Calculated properties

Mg2CoCu3O6 in Pm, No. 6 / PET-OMat-S (machine-learned potential) / elastic Debye temperature: 467.0 K
Zr6AlTe2 in P31m, No. 157, neutral Zr_Te center, 27-atom supercell, referenced to the pure elements / PET-OMAD-S (machine-learned potential) / formation energy: 3.4 eV
Ir8Rh, (100)-oriented slab, parent-cubic {110} orientation, thickness of about 8 Å, with replacement of the outermost iridium by nickel / PBEsol / work function: 4.7 eV
Mn2FeNi in I-4m2, (100) surface, 5.2 Å film / r2SCAN / net magnetic moment: 3.0 μB/atom
Sc4Pt2AuAg in R-3m, No. 166, neutral H_i center, 32-atom supercell, referenced to the pure elements / PBEsol / formation energy: -0.1 eV
SrNiGe2 in R-3m, No. 166, (11-20) face, 8.0 Å thin film / LDA / work function: 3.7 eV
orthorhombic CaF2, neutral N_i center, supercell of 48 atoms / DD-r2SCANH (remark: doubtful) / calculated widest gap near the Fermi level: 6.630 eV; vs experiment: undoped CaF2 (Fm-3m): band gap = 12.1 eV
Ge2SbS3 in P-1, neutral Sb vacancy, 36-atom cell, from the pure elements / rVV10 / formation energy: 0.3 eV
RbKC2 in Pnma, No. 62, (010) face, 14.3 Å thin film / r2SCAN+D3(BJ)-ATM / surface energy: 0.4 J/m2
CuPN2 in I-42d, Bi substituting for Cu, 1 in 8 / WC (remark: doubtful: it includes the strain energy of another functional's geometry) / substitution energy: 6.3 eV
MgAg2GeS4 in I-4, No. 82, Ga_Ge center, 1 of 5 replaced / PET-MAD-S 1.6 (machine-learned potential) / substitution energy: -0.6 eV
Mg3La4Ge in P4/mmm, (110) surface, 8.3 Å film / r2SCAN / mean distance to the nearest neighbour: 3.264 Å / distance between the film's outermost nuclei: 5.712 Å / shortest distance between two atoms: 3.068 Å
Y8Zn2In in C2/m, No. 12, (110) face, 9.6 Å thin film / PET-OMAD-S (machine-learned potential) / surface energy: 1.0 J/m2
ZrTe5 in Cmcm, No. 63 / HSE06+D3(BJ) / calculated gap between filled and empty levels: 0.186 eV
MnAl4 in I4/m, No. 87, (110) face, 8.8 Å thin film / WC / density of states within about 0.2 eV of the Fermi level: 0.531 states/eV per atom / spin polarisation near the Fermi level: 7.34 % / largest spin moment on one atom: 1.942 μB
NbVMn2 in P4/mmm, No. 123, (110) face, 6.2 Å thin film / PBEsol (remark: doubtful) / work function: 4.6 eV
TaNb4Ge3 in C2/c, No. 15, neutral Ta_Nb center, supercell of 32 atoms / PBEsol / density of states within about 0.4 eV of the Fermi level: 0.544 states/eV per atom
Ta2WMn in Pmma, No. 51 / BEEF-vdW / density of states within about 0.2 eV of the Fermi level: 0.556 states/eV per atom
Zr2Co2Cu in P4/mbm, No. 127, (101) face, 12.2 Å thin film / HSE06 / density of states within about 0.2 eV of the Fermi level: 0.539 states/eV per atom
Sr2Mg2GaSn in Pmc21, No. 26 / SCAN+rVV10 (remark: doubtful: it includes the strain energy of another functional's geometry) / formation energy: -0.5 eV/atom
Pd3InSn2 in Cmcm / PET-OMAD-S (machine-learned potential) / lowest optical phonon at the zone centre (negative if imaginary): 53.87 cm⁻¹
PbSnO3 in C2/c, neutral O vacancy (site 2 of 3), 40-atom cell / HSE06 / calculated widest gap near the Fermi level: 2.161 eV / calculated gap between filled and empty levels: 2.161 eV; vs experiment: undoped PbSnO3 (Fd-3m): band gap = 2.8 eV (powder, UV-vis diffuse reflectance)
AgCuAl2Se4 in I-42m, No. 121, Zn_Al center, dopant: Zn, 25% / LDA / calculated widest gap near the Fermi level: 0.539 eV / calculated gap between filled and empty levels: 0.000 eV
Al3B5N5P3 in Cm, No. 8 / r2SCAN+D3(BJ) / lattice constant a: 22.79 Å / lattice constant b: 3.018 Å / lattice constant c: 5.064 Å / density: 2.860 g/cm³ / mean distance to the nearest neighbour: 1.664 Å / β of the conventional cell: 96.65 °
CaO3 in Aea2, No. 41, (100) face, 11.3 Å thin film / HSE06 / ionization energy: 5.8 eV
Zr2Si in P-62m, No. 189, (10-10) face, 19.0 Å thin film / HSEsol (remark: doubtful: it includes the strain energy of another functional's geometry) / surface energy: 2.2 J/m2
CsRb3Li2Sb2 in Pm, No. 6 / PBEsol / onset of strong absorption (10 per μm): 1.755 eV / reflectance at 589 nm: 40.43 % / refractive index at 589 nm: 3.748 / extinction coefficient at 589 nm: 1.620 / refractive index at 193 nm: 0.958 / extinction coefficient at 193 nm: 0.968
GaBi2 in I4/mmm, No. 139 / MACE-MPA-0 (machine-learned potential) / bulk modulus: 50 GPa
SrVZnF6 in P312, No. 149, (11-20) face, 10.8 Å thin film / PBEsol / net magnetic moment: 0.3 μB/atom
Mg3Cd4S4Se3 in P1, P substituting for S (next to 1 Cd and 3 Mg), 1 in 8 / HSE06 / calculated widest gap near the Fermi level: 1.185 eV / calculated gap between filled and empty levels: 1.045 eV / net spin moment of the cell: 1 μB / largest spin moment on one atom: 0.314 μB
InCrGaF6 in C2, neutral Ga interstitial, 27-atom cell / LDA+U / net spin moment of the cell: 11 μB / largest spin moment on one atom: 3.750 μB
Cs2Ag2TiS4 in P42/mcm / evGW0@PBEsol / calculated widest gap near the Fermi level: 3.258 eV / calculated gap between filled and empty levels: 3.258 eV; vs experiment: optical gap = 2.44 eV (at an unstated temperature, from optical measurements)